DFT results

formula & symmetry & system & functional & remark & static dielectric constant ε0 & lab value \\
\hline
ordered Zr0.5Hf0.5O2 & I-4m2, #119 & +3% biaxial strain in the (001) plane, other dimensions held & GGA-PBEsol & - & 18.9 & Zr0.5Hf0.5O2 (ferroelectric orthorhombic, Pca21): static permittivity = 40 (film, 10 nm, C-V measurement) \\
ZrSiO4 & I41/amd & -1.5% uniaxial strain along [110] & GGA-PBE & - & 13.4 & unstrained ZrSiO4 (tetragonal, I41/amd): static permittivity = 12 \\
wurtzite AlN & P63mc & -2.4% biaxial strain in the (10-10) plane, other dimensions held & GGA-PBEsol & - & 8.3 & unstrained AlN (wurtzite, P63mc): static permittivity = 8.5 (300 K) \\
caesium calcium hydride (CsCaH3) & Pm-3m, #221 & +2% biaxial strain in the (111) plane, other dimensions held & r2SCAN+D4 & - & 8.5 & - \\
ordered Hf0.25Zr0.5Ti0.25O2 & Cmmm, #65 & -3% biaxial strain in the (001) plane & GGA-PBE & doubtful & 76.2 & - \\
w-BN & P63mc & -1% uniaxial strain along [11-20] & GGA-PBEsol & - & 6.8 & unstrained BN (cubic): static permittivity = 7.1 (polycrystal, 298 K, hot-pressed compact of crystallites, infrared reflectivity oscillator analysis) \\
Ag3VO4 & C2/c & - & r²SCAN & - & 10.4 & static permittivity = 13 (polycrystal, 92% dense, 298 K, AC impedance spectroscopy) \\
rock-salt silver monochloride & Fm-3m, #225 & -1.5% biaxial strain in the (110) plane & GGA-PBE & - & 15.0 & unstrained AgCl (rock salt (B1), Fm-3m): static permittivity = 12.3 (at 1 MHz) \\
SnHfO4 & Cmmm & - & GGA-PBE & - & 17.9 & - \\
Sc2InN3 & Immm & -1.2% uniaxial strain along [100] & GGA-PBE & - & 48.7 & - \\
tin(II) oxide (SnO) & Pmn21, #31 & +0.5% biaxial strain in the (010) plane & PBE+D3(BJ) & - & 14.8 & unstrained SnO (tP4, P4/nmm): static permittivity = 9.72 \\
potassium metaarsenite (KAsO2) & Pbcm, #57 & - & GGA-PBEsol & - & 7.3 & - \\